Computed values

DFT (LDA) gives WS3 (Pm-3m) a bulk modulus of 110 GPa.
WC gives α-quartz SiO2 (P3221) (+3% uniaxial strain along [1-100]) a volume of 12 Å³ per atom. Measurements on unstrained SiO2 (P3121) find a volume of 12.62 Å³/atom (diffraction).
DFT (LDA) gives VPt2S3Se3 (P3m1) a density of states within about 0.2 eV of the Fermi level of 0.296 states/eV per atom, a spin polarisation near the Fermi level of 73.79 % and a largest spin moment on one atom of 1.377 μB.
PET-MAD-S 1.6 (machine-learned potential) predicts that Ba2TiSnO6 (P4/mmm) has a volume of 13 Å³ per atom.
PBE+D3(BJ) predicts that WMo3S8 (Imm2) (+1.5% [100] uniaxial strain) has a volume of 17 Å³ per atom.
MACE-MPA-0 (machine-learned potential) gives Cd4HfSnO8 (P2/m) a shear modulus (Hill average) of 43.48 GPa, a Young's modulus (Hill average) of 117.5 GPa, a Poisson's ratio (Hill average) of 0.352, a longitudinal speed of sound in a polycrystal of 4.933 km/s, a transverse speed of sound in a polycrystal of 2.360 km/s and an elastic Debye temperature of 333.6 K.
DFT (PBEsol) gives AgTlI2 (I4/mcm) (ε_biax = +1% in the (001) plane) a volume of 32 Å³ per atom. As measured, unstrained AgTlI2 (I4/mcm) has a volume of 33.30 Å³/atom (diffraction).
DFT (LDA) gives InGaAl6N8 (Pm) (-2.4% [010] uniaxial strain) a calculated smallest direct gap of 2.437 eV.
PBE0@PBE predicts that berlinite (AlPO4) (ε_biax = -2.4% in the (11-20) plane) has a calculated smallest direct gap of 8.705 eV.
DFT (r2SCAN) gives Ba5Fe2SbO10 (I4/mmm) a largest spin moment on one atom of 3.830 μB.
DFT (PBE) gives CdPbSSe (R3m) a hole mass (harmonic mean over directions) of 0.517 m_e.
MACE-MPA-0 (machine-learned potential) predicts that Zn6S3SeTe2 (Pmm2) has a shear modulus (Hill average) of 22.82 GPa, a Young's modulus (Hill average) of 59.98 GPa, a Poisson's ratio (Hill average) of 0.314, a longitudinal speed of sound in a polycrystal of 4.195 km/s, a transverse speed of sound in a polycrystal of 2.183 km/s and an elastic Debye temperature of 252.9 K.
DFT (PBEsol) gives Co15Al4 (P4/mmm) (-3% biaxial (001) strain at constant perpendicular cell length) a density of states within about 0.4 eV of the Fermi level of 1.477 states/eV per atom, a spin polarisation near the Fermi level of -53.26 %, a largest spin moment on one atom of 1.691 μB and a mean in-plane stress, positive in tension of -13.67 GPa.
MACE-MPA-0 (machine-learned potential) gives Li4NH (I4_1/a) (ε_biax = -2% in the (100) plane) a volume of 10 Å³ per atom. Measurements on unstrained Li4NH (I41/a) find a volume of 9.79 Å³/atom (293 K, diffraction).
PET-OMAD-S (machine-learned potential) predicts that H2HfWO6 (R-3) has a lowest optical phonon at the zone centre (negative if imaginary) of -1401 cm⁻¹.
DFT (PBE) gives K2NaScF6 (P4/mmm) (ε_biax = +1.6% in the (110) plane) a volume of 16 Å³ per atom. Experiment gives unstrained K2NaScF6 (Fm-3m) a volume of 15.20 Å³/atom (diffraction).
MACE-MPA-0 (machine-learned potential) gives Mn6Cu2CO (P4/mmm) a bulk modulus of 82 GPa.
DFT (PBE) gives MoWSe6 (P4mm) (remark: without LO-TO splitting) a highest zone-center phonon of 354 cm⁻¹.
DFT (PBEsol) gives HfZrCrN3 (Imm2) (remark: doubtful) a longest distance from Cr to its first shell of neighbours of 1.769 Å.
PBE+U predicts that In3Mn2FeO9 (Cmc2_1) has a magnetic moment of 0.0 μB per atom.
DFT (r2SCAN) predicts that HgAgO (F-43m) (remark: without LO-TO splitting) has a highest zone-center phonon of 154 cm⁻¹.
DFT (PBE) gives NiBi2SnO6 (Cm) (remark: not the ground state) a volume of 14 Å³ per atom.
DFT (PBEsol) predicts that LiAu2 (P6/mmm) has a density of states within about 0.2 eV of the Fermi level of 0.260 states/eV per atom and a mean Fermi velocity of 11.72 10⁵ m/s.
DFT (r2SCAN) predicts that ZrTaW4N6 (P3m1) has a density of states within about 0.4 eV of the Fermi level of 0.407 states/eV per atom.